Calculated properties

Compound	Symmetry	System	Functional	Remark	Result	measured
Pb2SnHfO6	R3m	-	HSE06@PBE	doubtful: the step to a band edge, which was taken from another method's bands, may not hold here	computed smallest valence-to-conduction band gap at the same k-point 4.538 eV	-
NbSiC2	P3m1	-	DFT (PBEsol)	-	ΔEf 0.02 eV per atom	-
PtNi2GeSi2	Pmm2	at 8 GPa	DFT (PBE)	-	mean atomic volume 12.9 Å3/atom	-
Al3N2P	P3m1	-	DFT (LDA)	-	ΔEf -1.04 eV per atom	-
TiSiC2	P3m1	+2% biaxial strain in the (0001) plane	DFT (PBEsol)	-	electron effective mass 0.84 m_0	-
SnGe4Se3Te2	R3m	-	PET-OMAD-S (machine-learned potential)	-	VRH shear modulus G 22.76 GPa; polycrystalline Young's modulus (Hill) 57.65 GPa; single-crystal elastic constant C11 87.83 GPa; single-crystal elastic constant C12 24.08 GPa; single-crystal elastic constant C13 30.59 GPa; single-crystal elastic constant C33 43.21 GPa	-
PdNi3Ag2Sn2	Pm	+1.5% biaxial strain in the (010) plane	DFT (LDA)	-	computed band-gap energy 0.00 eV	-
LiSc2Ga2	P4/mbm	-2.4% biaxial strain in the (100) plane	PET-OMat-S (machine-learned potential)	-	mean atomic volume 19.1 Å3/atom	-
BaTaO3	Pm-3m	-	DFT (PBEsol)	-	electronic DOS in a window of about ±0.2 eV centered on the Fermi energy 0.232 states/eV per atom; VRH shear modulus G 100.4 GPa; polycrystalline Young's modulus (Hill) 257.3 GPa; single-crystal elastic constant C11 384.0 GPa; single-crystal elastic constant C12 102.0 GPa; single-crystal elastic constant C44 79.76 GPa	-
InGaBiBr	P63mc	-	SevenNet-l3i5 (machine-learned potential)	doubtful: it includes the strain energy of another functional's geometry	ΔEf -0.13 eV per atom	-
MnZrO2Br2	Pmm2	-	rev-vdW-DF2	-	highest spin magnetic moment among all atomic sites 4.349 μB	-
NbTi3O8	C2/m	-2.4% biaxial strain in the (100) plane	DFT (PBEsol)	-	mean atomic volume 10.5 Å3/atom	-
Tl3RuF6	Fm-3m	-	SevenNet-l3i5 (machine-learned potential)	-	mean atomic volume 20.3 Å3/atom	-
antiperovskite La3InN	Pm-3m	-	DFT (PBEsol)	-	density 6.976 g/cm³; mean NN distance 2.742 Å; unit cell dimension a 5.064 Å; ⟨dNN⟩ (La site, 2-fold coordination) 2.532 Å	density = 6.821 g/cm³ (cubic, calculated from X-ray lattice parameter), a = 5.128 Å
In2GaN3	Pm	-	DFT (PBEsol)	-	unit cell dimension a 5.925 Å; b 3.399 Å; lattice parameter c 8.364 Å; density 6.730 g/cm³; mean NN distance 2.034 Å; conventional unit-cell parameter β 90.36 deg	-
Ga3B3N5As	P3m1	+0.75% biaxial strain in the (0001) plane	r²SCAN+rVV10	-	mean atomic volume 10.2 Å3/atom	-
akimotoite (MgSiO3)	-	+1% uniaxial strain along [0001]	DFT (PBEsol)	-	mean transverse strain ε_trans -0.128 %	-
HfZrSn2Se8	-	two-dimensional (2D) nanosheet, +1.2% uniaxial strain in its plane, at right angles to a shortest lattice vector	MACE-MPA-0 (machine-learned potential)	-	ΔE vs. the undeformed cell 0.899 meV atom⁻¹; uniaxial membrane stress (negative in compression) 0.551 N/m	-
SrFe2ZrO6	P4/mmm	at 12 GPa	MACE-MPA-0 (machine-learned potential)	-	mean atomic volume 11.0 Å3/atom	-
CrTiNbN3	P-3m1	P-3m1 order with 0% unlike pairs	PET-OMat-S (machine-learned potential)	-	energy relative to the P3m1 ordering 12.88 meV atom⁻¹	-
TaTiSi4	Amm2	on the lattice of ZrTiSi4	DFT (PBE)	-	electronic DOS in a window of about ±0.2 eV centered on the Fermi energy 0.507 states/eV per atom	-
ZrGe2SiO8	Cmm2	-	DFT (PBEsol)	-	lowest optical-branch frequency at the BZ center (negative for an imaginary mode) 52.51 cm^-1	-
KRbSn2I6	P4/mmm	-	PET-OMat-S (machine-learned potential)	-	ΔEf -0.99 eV per atom	-
BVGe2	R3m	-	WC	not the ground state	magnetic moment per atom 0.82 μB/atom	-
TaCrN2	Pmm2	on the lattice of TaWN2	DFT (r2SCAN)	-	electronic DOS in a window of about ±0.2 eV centered on the Fermi energy 0.509 states/eV per atom; mean magnitude of the group velocity on the Fermi surface 2.257 10⁵ m/s; degree of spin polarisation around EF 4.22 %; highest spin magnetic moment among all atomic sites 2.097 μB	-
zinc blende SiGe	-	+1.6% biaxial strain in the (110) plane, other dimensions held	Tersoff (force field)	without LO-TO splitting	highest-frequency Γ mode without LO–TO splitting 433 cm^-1	Si0.5Ge0.5 (diamond-type random alloy, Fd-3m): highest zone-centre phonon = 490 cm⁻¹ (film, 300 K, Raman scattering)
MoCrSi2	P21	-2.4% biaxial strain in the (001) plane	DFT (PBEsol)	doubtful	highest spin magnetic moment among all atomic sites 0.000 μB	-
Pb2TiVS6	Pmm2	-	DFT (LDA)	-	magnetic moment per atom 0.09 μB/atom	-
wurtzite GaAs	P63mc	-2% biaxial strain in the (10-10) plane	DFT (PBE)	without LO-TO splitting	highest-frequency Γ mode without LO–TO splitting 268 cm^-1	GaAs (P63mc): highest zone-centre phonon = 267 cm⁻¹ (nanostructure, Raman scattering at room temperature)
Ag6AsPO8	P23	-	DFT (LDA)	-	electronic DOS in a window of about ±0.4 eV centered on the Fermi energy 0.073 states/eV per atom	-
hexagonal FeSe	-	-	DFT (PBE)	-	lowest optical-branch frequency at the BZ center (negative for an imaginary mode) 105.0 cm^-1	-
melilite-type Sr2MgGe2O7	-	-	PBEsol+D3	-	computed band-gap energy 3.69 eV	-